| formula | symmetry | case | expt. | theory | remark | result |
|---|---|---|---|---|---|---|
| hafnium silicide (Hf₅Si₃) | P6₃/mcm, No. 193 | at the lattice parameters of Ti₅Si₃ | - | r²SCAN | - | density of states N(E) averaged over approximately EF ± 0.4 eV 0.369 states/eV per atom |
| Mg2GeO4 | C2/m | - | - | TPSS | doubtful | hole effective mass mh* harmonically averaged over directions 3.447 m₀ |
| TaTi₂S₂Se₄ | Cm, No. 8 | - | - | BEEF-vdW | - | density of states N(E) averaged over approximately EF ± 0.2 eV 0.459 states/eV per atom |
| NaFeF₃ (sodium iron trifluoride) | Cmcm, No. 63 | -2% uniaxial deformation along [010] | unstrained NaFeF3 (Cmcm): volume = 11.95 Å³/atom (300 K, diffraction) | LDA | - | cell volume per atom 10.7 Å^3/atom |
| ZrSe2 | R-3m | - | - | vdW-DF2 | - | elastic stiffness coefficient c33 27.92 GPa; elastic stiffness coefficient c44 2.08 GPa; νH 0.303 |
| intermetallic TaRu₂ | P6₄22, No. 181 | at a pressure of 6 GPa | - | PBEsol | - | density of states N(E) averaged over approximately EF ± 0.2 eV 1.143 states/eV per atom |
| Fe3Co5Pd2 | P3m1 | - | - | AM05 | - | magnetic moment per atom 1.69 μ_B/atom |
| Al₈N₂AsP₃Sb₂ | C2, No. 5 | - | - | LDA | doubtful: it includes the strain energy of another functional's geometry | E_f -0.60 eV atom⁻¹ |
| lithium strontium selenide (Li₂SrSe₂) | P3̄m1, No. 164 | - | - | PBEsol | - | θD from the mean sound velocity 311.3 K |
| zirconium tungsten selenide (ZrW₂Se₈) | P3̄m1, No. 164 | - | - | LDA | doubtful | conduction-band effective mass 0.60 m₀ |
| InAlPAs | P3m1 | +3% uniaxial strain along [1-100], other dimensions held | - | HSE06 | - | conduction-band effective mass 0.14 m₀ |
| ZnSc₂CSn | P4/mmm, No. 123 | - | - | PBEsol | - | mass density 5.671 g/cc; average nearest-neighbor distance 2.327 angstrom; unit-cell parameter a 4.552 angstrom; c-axis length 4.041 angstrom; mean distance between the zinc site and the 2 closest atoms 2.020 angstrom |
| tin mercury sulfide (Sn₄HgS₅) | R3̄m, No. 166 | - | - | r²SCAN | - | mass density 5.830 g/cc; average nearest-neighbor distance 2.866 angstrom; unit-cell parameter a 4.090 angstrom; c-axis length 49.28 angstrom; mean distance between the tin site and the 6 closest atoms 2.888 angstrom |
| strontium silver zinc antimonide (Sr₃Ag₂Zn₂Sb₄) | P3̄m1, No. 164 | - | - | SOGGA | - | elastic stiffness coefficient c33 56.71 GPa; elastic stiffness coefficient c44 13.63 GPa; νH 0.315; longitudinal sound velocity vl (polycrystalline) 3.525 km s⁻¹; S-wave velocity of the polycrystalline material 1.831 km s⁻¹; θD from the mean sound velocity 203.7 K |
| C₁₄H₄S₁₂ | P1̄, No. 2 | (001) biaxial strain, ε = -3% | unstrained C14H4S12 (P-1): volume = 15.67 Å³/atom (292 K, diffraction) | rVV10 | - | cell volume per atom 14.7 Å^3/atom |
| NbW3S7Se | P3m1 | -1.5% biaxial strain in the (0001) plane | - | rev-vdW-DF2 | - | density of states N(E) averaged over approximately EF ± 0.4 eV 0.229 states/eV per atom; E_strained − E_unstrained 7.708 meV/atom; half-trace of the in-plane stress tensor (compression negative) -4.329 GPa |
| FeCo2Ni | I-4m2 | +1.6% biaxial strain in the (001) plane | - | PBEsol | - | out-of-plane strain normal to (001) -1.981 % |
| sodium mercury manganese chloride (Na₂HgMnCl₆) | R3, No. 146 | opposite spins on successive (101̄0) layers | - | v2-sregTM | - | magnetic moment per atom 0.00 μ_B/atom |
| Nb₂TaSiGe₅ | C2, No. 5 | (001) biaxial strain, ε = -2.4% | - | PET-OMat-S (machine-learned potential) | - | E_strained − E_unstrained 16.69 meV/atom; half-trace of the in-plane stress tensor (compression negative) -7.223 GPa |
| C6NH6Br3 | P21/m | -3% biaxial strain in the (001) plane | - | SCAN | - | computed Eg 3.73 eV |
| potassium samarium selenide (KSmSe₂) | R3̄m, No. 166 | - | - | PBEsol+SOC | - | density of states N(E) averaged over approximately EF ± 0.2 eV 2.060 states/eV per atom; maximum site-projected spin moment 5.154 Bohr magnetons; maximum magnitude of the site-projected orbital moment 1.989 Bohr magnetons |
| strontium platinum phosphide (SrPtP₆) | C2/m, No. 12 | - | - | PBEsol | - | E_f -0.46 eV atom⁻¹ |
| CrAs₂ (chromium diarsenide) | Pnnm, No. 58 | - | - | OFR2 | not the ground state; doubtful | cell volume per atom 17.0 Å^3/atom |
| intermetallic La₅Zn₂Sn | I4/mcm, No. 140 | - | - | PBEsol | - | elastic stiffness coefficient c33 66.13 GPa; elastic stiffness coefficient c44 15.93 GPa; νH 0.331; longitudinal sound velocity vl (polycrystalline) 3.166 km s⁻¹; S-wave velocity of the polycrystalline material 1.593 km s⁻¹; θD from the mean sound velocity 173.1 K |